Benchmark for Li3Al2 (R-3m)

### Lattice constant c
| source | value | notes |
|---|---|---|
| DFT-LDA | 13.78 Å | calculated |
| rVV10 | 13.99 Å | calculated |
| r2SCAN+D3 | 13.96 Å | calculated |
| r2SCAN+rVV10 | 14.12 Å | calculated |
| PBE+D3 | 13.7 Å | calculated |
| HSE06+D3 | 13.67 Å | calculated |
| vdW-DF-cx | 14.11 Å | calculated |
| DFT (PBEsol) | 14.02 Å | calculated |
| r2SCAN+D4 | 14.09 Å | calculated |
| HSE06 hybrid DFT | 14.07 Å | calculated |
| r2SCANh | 14.21 Å | calculated |
| PBE0 | 14.17 Å | calculated |
| r2SCAN meta-GGA | 14.12 Å | calculated |
| DFT (PBE) | 14.1 Å | calculated |
| experiment | 14.18 Å | powder X-ray diffraction |
| experiment | 14.259 Å | - |

### Lattice constant a
| source | value | notes |
|---|---|---|
| SCAN | 4.448 Å | calculated |
| vdW-DF2 | 4.484 Å | calculated |
| r2SCAN+D4 | 4.438 Å | calculated |
| PBE+D3 | 4.364 Å | calculated |
| rVV10 | 4.449 Å | calculated |
| HSE06+D3 | 4.325 Å | calculated |
| PBE0 | 4.43 Å | calculated |
| r2SCAN meta-GGA | 4.439 Å | calculated |
| DFT (PBEsol) | 4.43 Å | calculated |
| revPBE | 4.493 Å | calculated |
| RPBE | 4.498 Å | calculated |
| vdW-DF-cx | 4.47 Å | calculated |
| HSE06 hybrid DFT | 4.433 Å | calculated |
| revPBE+D3 | 4.312 Å | calculated |
| experiment | 4.508 Å | - |